Computed values

Compound  Symmetry  System  Theory  Theoretical electronic band gap [eV]  observed
Cu2 Sr2 Zn1(100)  Immm  4.2 Å film  DFT-HSE06  0.00  -
Ir3 Zn1(100)  I4/mmm  3.8 Å film  DFT-HSE06  0.00  -
Ag1 S2 Y1(100)  C2  13.3 Å film  HISS  3.04  -
silver aluminum disulfide (AgAlS2)  P3m1  -  DFT-HSE06  2.87  AgAlS2 (I-42d): band gap = 3.13 eV (single crystal, room-temperature gap)
Al1 Ga1 In1 P3(110)  Cmc2_1  11.6 Å film  HISS  2.58  -
hexagonal La2O3  P-3m1  (10-11) surface, 8.9 Å film  rSCAN  1.69  bulk La2O3 (P-3m1): band gap = 6.0 eV (approximate)
CaAuBiSe3  P21/m  (010) surface, 8.1 Å film  DFT-r2SCAN  1.40  -
elpasolite K2NaCrF6(110)  -  11.7 Å film  DFT-r2SCAN  3.00  -
Ag1 Br2 I1  C2/m  -  DFT-HSE06  1.38  -
Pt3CuAl2  P4/mmm  (110) surface, 6.0 Å film  DFT-HSE06  0.00  -
Se4 Sr5 Te1(001)  I4/m  12.6 Å film  HSEsol  2.93  -
Mg5Cu4Zn  P4/mmm  -  DFT-HSE06  0.00  -
CdHg2SeTe2  Cmc21  (010) surface, 11.7 Å film  HSE12s  1.34  -
As1 Sb7 Sc6 Y2  Imm2  -  TM  0.00  -
Bi1 O3 Y1  Pna2_1  -  DFT-r2SCAN  3.57  Bi1 O3 Y1 (defective fluorite-type cubic, Fm-3m): smallest direct gap = 3.6 eV (film, spectroscopic ellipsometry and optical transmission)
Cu6 Pt1(10-11)  R-3m  6.9 Å film  DFT-HSE06  0.00  -